LAK run on KCu3S2 [C2/m] finished: unit-cell parameter a = 14.801 angstrom, b lattice parameter = 3.965 angstrom, c = 8.391 angstrom, unit-cell angle β = 114.53 ° [experiment: a = 14.773, b = 3.946, c = 8.182 Å (single crystal, X-ray diffraction, on the paper's own axes)]
DFT-PBE run on corundum-type Mg4Ta2O9 finished: unit-cell parameter a = 5.210 angstrom, c = 14.182 angstrom [experiment: a = 5.163, c = 14.035 Å (single crystal, single-crystal X-ray diffraction)]
PBE0 run on Sc5Pb3 [P6_3/mcm] finished: unit-cell parameter a = 8.487 angstrom, c = 6.178 angstrom [experiment: a = 8.467, c = 6.158 Å (diffraction)]
HSE06+D3 run on BaTm2CuO5 [Pnma] finished: unit-cell parameter a = 11.891 angstrom, b lattice parameter = 5.539 angstrom, c = 6.959 angstrom [experiment: a = 12.101, b = 5.628, c = 7.079 Å (diffraction, on the paper's own axes)]
rev-vdW-DF2 run on TlTaS3 [Pnma] finished: unit-cell parameter a = 9.233 angstrom, b lattice parameter = 3.501 angstrom, c = 14.299 angstrom [experiment: a = 9.228, b = 3.503, c = 14.209 Å (diffraction, on the paper's own axes)]
DFT-PBE run on Zr5Pb3 [P6_3/mcm] finished: unit-cell parameter a = 8.657 angstrom, c = 5.878 angstrom [experiment: a = 8.529, c = 5.864 Å (D8_8)]
r2SCAN0 run on CeNi2Al3 [P6/mmm] finished: unit-cell parameter a = 5.334 angstrom, c = 3.992 angstrom [experiment: a = 5.329, c = 4.052 Å (polycrystal, powder X-ray diffraction)]
vdW-DF3-opt2 run on Fe2VSn [Fm-3m] finished: unit-cell parameter a = 5.962 angstrom [experiment: a = 5.959 Å (diffraction)]
vdW-DF3-opt2 run on jamesonite (Pb4FeSb6S14) finished: unit-cell parameter a = 3.887 angstrom, b lattice parameter = 19.152 angstrom, c = 15.624 angstrom, unit-cell angle β = 90.54 °
HSEsol run on α-GeTe [R3m] finished: unit-cell parameter a = 4.142 angstrom, c = 10.710 angstrom [experiment: a = 4.163 Å (powder X-ray diffraction)]
DFT-r2SCAN run on inyoite (CaB3O3(OH)5·4H2O) finished: unit-cell parameter a = 8.342 angstrom, b lattice parameter = 11.373 angstrom, c = 10.936 angstrom, unit-cell angle β = 112.77 °
DFT-PBE run on Ga4SnSe7 [Pc] finished: unit-cell parameter a = 7.731 angstrom, b lattice parameter = 6.839 angstrom, c = 13.337 angstrom, unit-cell angle β = 106.23 ° [experiment: a = 7.577, b = 6.666, c = 13.023 Å (293 K, X-ray diffraction, on the paper's own axes)]
revTPSS run on zircon TbVO4 finished: unit-cell parameter a = 7.186 angstrom, c = 6.294 angstrom [experiment: a = 7.177, c = 6.329 Å]
revPBE+D3 run on GaCl3 [C2/m] finished: unit-cell parameter a = 11.976 angstrom, b lattice parameter = 6.884 angstrom, c = 6.988 angstrom, unit-cell angle β = 125.44 °
SCAN run on hcp Dy finished: unit-cell parameter a = 3.587 angstrom, c = 5.567 angstrom [experiment: a = 3.59, c = 5.647 Å (hcp)]
optB86b-vdW run on orthorhombic CuTe finished: unit-cell parameter a = 3.208 angstrom, b lattice parameter = 3.993 angstrom, c = 7.059 angstrom [experiment: a = 3.1, b = 4.02, c = 6.86 Å (diffraction, on the paper's own axes)]